- orthorhombic YLu$_2$TaO$_7$ (No. 63), +1.5% biaxial strain in the (001) plane: DFT (r2SCAN) effective mass of electrons 1.16 mₑ
- tetragonal U$_3$Si (No. 140): DFT (r2SCAN) D(E) averaged from about 0.2 eV below to about 0.2 eV above E$_F$ 1.847 states/eV per atom, relative energy E$_{rel}$ (reference: Pm$\bar{3}$m structure) -34.12 meV atom⁻¹
- trigonal PbCdS$_2$ (No. 156), on the lattice of PbCdSe2: DFT (r2SCAN) theoretical E$_g$ (direct) 1.865 eV
- tetragonal Cu$_3$CS$_4$ (No. 121), +0.5% uniaxial strain along [001]: DFT-LDA (remark: doubtful: the average over energy may be far from the value at the Fermi level itself, and can even change the other way) D(E) averaged from about 0.2 eV below to about 0.2 eV above E$_F$ 0.631 states/eV per atom
- CrPt2Al4 (R-3m): vdW-DF2 (remark: doubtful: it includes the strain energy of another functional's geometry) ΔE$_f$ -0.77 eV atom⁻¹
- orthorhombic EuNi (No. 63): PET-OMat-S (machine-learned potential) mean atomic volume 22.5 Å³/atom
- tetragonal CrFe$_2$Co (No. 119): optB86b-vdW magnetic moment per atom 0.17 μB/atom
- L12 TiAl$_3$: HSE03 bulk modulus B$_0$ 114 GPa; vs measured: TiAl3 (I4/mmm): bulk modulus 97 GPa (ultrasonic pulse echo)